Formula & Space group & Case & Functional & Remark & Result & observed \\
\hline
SnGe$_{4}$SeTe$_{4}$ & Cm & point defect Se$_{\mathrm{Ge}}^{0}$ (site 3 of 4), 30-atom cell & HSE06 & - & theoretical largest spacing between adjacent energy levels near the Fermi level 0.444 eV; theoretical electronic gap between occupied and empty levels 0.000 eV & - \\
wurtzite Si$_{0.5}$Ge$_{0.5}$ & - & point defect Ge$_{\mathrm{Si}}^{0}$, 36-atom cell & LDA & - & theoretical largest spacing between adjacent energy levels near the Fermi level 0.428 eV; theoretical electronic gap between occupied and empty levels 0.428 eV & Si0.5Ge0.5 (alloy, amorphous): optical gap 1.43 eV (film, hydrogenated a-Si,Ge:H, about 50 at.% Ge, magnetron sputtered, Tauc plot) \\
NaLaW$_{2}$O$_{8}$ & C2 & point defect v$_{\mathrm{O}}^{0}$ (site 1 of 2), 24-atom cell & HSE06@PBE & - & theoretical largest spacing between adjacent energy levels near the Fermi level 3.213 eV; theoretical electronic gap between occupied and empty levels 2.502 eV & undoped NaLaW2O8 (I41/a): optical gap 4.07 eV (powder, UV absorption spectroscopy) \\
ordered AlP$_{0.5}$As$_{0.5}$ & P3m1 & point defect P$_{\mathrm{As}}^{0}$, 36-atom cell & PBE & - & theoretical largest spacing between adjacent energy levels near the Fermi level 1.747 eV; theoretical electronic gap between occupied and empty levels 1.747 eV & - \\
In3AlN4 & P3m1 & neutral N vacancy (site 3 of 4), 32-atom cell & r²SCANh & - & theoretical largest spacing between adjacent energy levels near the Fermi level 1.291 eV; theoretical electronic gap between occupied and empty levels 0.000 eV; largest atomic spin magnetic moment 0.030 μB & - \\
Cs$_{2}$HgS$_{2}$ & P2$_{1}$/c & point defect Ag$_{\mathrm{Hg}}$, 1 in 6 & HSE06@PBE & - & theoretical largest spacing between adjacent energy levels near the Fermi level 2.440 eV; theoretical electronic gap between occupied and empty levels 0.779 eV; net magnetic moment of the simulation cell (spin only) 1 μB; largest atomic spin magnetic moment 0.177 μB & - \\
ordered Ga$_{0.5}$Al$_{0.5}$N & Pm & point defect Ga$_{\mathrm{Al}}^{0}$ (site 2 of 4), 32-atom cell & HSE06@PBE & doubtful & theoretical largest spacing between adjacent energy levels near the Fermi level 4.207 eV & - \\
zircon-type ScPO$_{4}$ & I4$_{1}$/amd & - & HSEsol & - & theoretical largest spacing between adjacent energy levels near the Fermi level 6.549 eV; theoretical electronic gap between occupied and empty levels 6.549 eV & optical gap 7.5 eV (powder, exciton peak in VUV luminescence excitation spectrum) \\